Simulation summary

formula  symmetry  case  lab value  theory  remark  result
tetradymite-type Sb2SeTe2  -  -  band gap = 0.34 eV (296 K, optical transmission)  HISS+SOC  doubtful: the gap is so narrow that the bands may be crossed or inverted  calculated direct gap Eg,dir 0.028 eV
intermetallic Zr5Cu2Al  I4/mmm  -  -  SCAN+rVV10  -  density of electronic states g(E) within roughly 0.2 eV on either side of the Fermi level 0.770 states/eV per atom
Po3Sb2  R-3m  -  -  PET-MAD-S 1.6+D3(BJ) (machine-learned potential)  -  lowest zone-center optical phonon frequency (negative if imaginary) 43.40 cm-1
Ru2As2TeSe  P-1  -  -  r²SCAN+rVV10  doubtful  directionally averaged hole effective mass (harmonic mean) 0.518 m_0
Cd3Zn3S2Se4  Pm  ε_biax = -0.8% in the (001) plane  -  hybrid DFT (HSE06)  -  calculated direct gap Eg,dir 1.747 eV
Ta2N (tantalum nitride)  P-31m  ε_biax = +1.5% in the (0001) plane  -  DFT-PBEsol  -  volume 13.4 Å³/atom
intermetallic Au2Pb3  P6_3/mmc  ε_biax = +0.5% in the (0001) plane  -  hybrid DFT (HSE06)  -  density of electronic states g(E) within roughly 0.2 eV on either side of the Fermi level 0.447 states/eV per atom; strain energy 0.215 meV per atom; ⟨σ∥⟩ (tension positive) 0.234 GPa
α-Si3N4  P31c  -  volume = 10.49 Å³/atom (diffraction)  GFN1-xTB (tight binding)  -  volume 11.4 Å³/atom
MoGeO4  Pmmm  -  -  hybrid DFT (HSE06)  -  maximum spin magnetic moment on a single atom 1.202 μB
Ge2S3H2  R-3  ε_biax = +1.5% in the (0001) plane  -  BEEF-vdW  -  calculated direct gap Eg,dir 2.703 eV
intermetallic TiPt2Al  Fm-3m  -  -  DFT (r2SCAN)  -  formation enthalpy -1.00 eV atom⁻¹
VMoB2 (vanadium molybdenum boride)  Amm2  -  -  RPA@r²SCAN  -  formation enthalpy -0.69 eV atom⁻¹
In4AlP3Sb2  Imm2  -  -  SCAN+rVV10  -  calculated VBM–CBM gap 0.23 eV
Co3Ni  P63/mmc  -2.4% uniaxial strain along [1-100]  -  MEAM (force field)  -  volume 10.9 Å³/atom
Co2TaN3  C2/m  -  -  DFT (r2SCAN)  -  calculated VBM–CBM gap 0.00 eV
NaCa2GaO4 (sodium calcium gallium oxide)  I-42m  -  -  hybrid DFT (HSE06)  doubtful  directionally averaged hole effective mass (harmonic mean) 3.596 m_0